Calculated properties

compound  symmetry  system  theory  remark  result  experiment
tetragonal MoIr₂Co  I4/mmm, No. 139  -  GGA-PBEsol  -  net magnetic moment 0.29 μB/atom  -
Gd2Ge2O7  C2/m  (110) surface, 16.6 Å film  SevenNet-0 (machine-learned potential)  -  surface energy 0.84 J/m2  -
Sc2PAs  R-3m  Sb substituting for P, 1 in 13  r²SCAN+rVV10+SOC  -  substitution energy 1.59 eV  -
hexagonal Ta₃AlB₈  P6/mmm, No. 191  neutral Ta_Al center, 48-atom simulation cell, with respect to the elemental phases  HSE  doubtful: it includes the strain energy of another functional's geometry  formation energy -1.64 eV  -
orthorhombic In₃NAsSb  Imm2, No. 44  -  AM05  -  density of states within about 0.4 eV of the Fermi level 0.211 states/eV per atom  -
Ca3N2  P-3m1  (10-11) surface, 14.8 Å film  WC  doubtful: it includes the strain energy of another functional's geometry  surface energy 0.74 J/m2  -
trigonal KLiPdCl₆  P312, No. 149  (112̄0)-oriented surface, slab thickness = 9.4 Å  HLE16  -  electron affinity 8.58 eV  -
hexagonal ZrO  -  (101̄0)-oriented surface, slab thickness = 12.1 Å  HSE  -  density of states within about 0.2 eV of the Fermi level 0.342 states/eV per atom  -
cubic CaPd₃S₄  Pm3̄n, No. 223  Se_S center, sublattice concentration 1/16  CAM-B3LYP  doubtful  calculated widest gap near the Fermi level 1.923 eV; calculated gap between filled and empty levels 1.923 eV  -
tetragonal LaCoAl₆  P4/mmm, No. 123  Ga_Al center (5-fold site), sublattice concentration 1/24  HSE  -  density of states within about 0.4 eV of the Fermi level 0.283 states/eV per atom  -
monoclinic Ba₂BiTaO₆  C2/m, No. 12  Ni_Bi center, sublattice concentration 1/4  optPBE-vdW  doubtful: the moment doesn't fit the electron count, so bands are partly filled on this k-mesh  calculated widest gap near the Fermi level 1.476 eV; calculated gap between filled and empty levels 0.000 eV  Ba2BiTaO6 (R-3): band gap = 3.2 eV (film, 40 nm, optical absorption)
rhombohedral ZrP  R3m, No. 160  Sb_P center (site 2 of 2), sublattice concentration 1/14  HSE  -  density of states within about 0.4 eV of the Fermi level 0.243 states/eV per atom  -
tetragonal LaAuIn₅  P4/mmm, No. 123  neutral La_Au center, 28-atom simulation cell  r²SCAN  -  mean outward shift of the defect site's first shell of neighbours 0.157 Å; largest shift of a host atom 0.157 Å  -
tetragonal YRuSn₃  I4mm, No. 107  Ta_Y center, sublattice concentration 1/5  TM  doubtful: it includes the strain energy of another functional's geometry  substitution energy 4.70 eV  -
monoclinic Ag₇Cu₂  C2/m, No. 12  (100)-oriented surface, slab thickness = 17.3 Å  r²SCAN  -  surface energy 1.26 J/m2  -
Ti2V3Si4  P21/c  (010) surface, 6.4 Å film  GGA-PBEsol  -  density of states within about 0.2 eV of the Fermi level 0.889 states/eV per atom  -